How well do first-principles methods describe Cu2CdGeSe4 (Pmn21)?

Highest zone-center phonon (calculated without LO-TO splitting). In the lab it is 277 cm⁻¹ (powder, 295 K, micro-Raman). Calculations give 269 cm⁻¹ with r2SCAN.

Band gap. Measurements give 1.27 eV (powder, external quantum efficiency edge) and 1.2 eV (orthorhombic). Calculations give 0.00 eV with PBEsol+D3(BJ), 0.00 eV with LDA, 0.00 eV with PBEsol, 0.21 eV with r2SCAN, 0.00 eV with SOGGA, 1.45 eV with HISS, 0.71 eV with DD-r2SCANH with spin-orbit coupling, 0.94 eV with HSE06 and 0.23 eV with r2SCAN+rVV10.

Density. In the lab it is 5.638 g/cm³ (β, orthorhombic) and 5.686 g/cm³ (wurtz-stannite, 300 K, X-ray). Calculations give 5.64 g/cm³ with r2SCAN, 5.564 g/cm³ with HSE06 and 5.73 g/cm³ with r2SCAN+rVV10.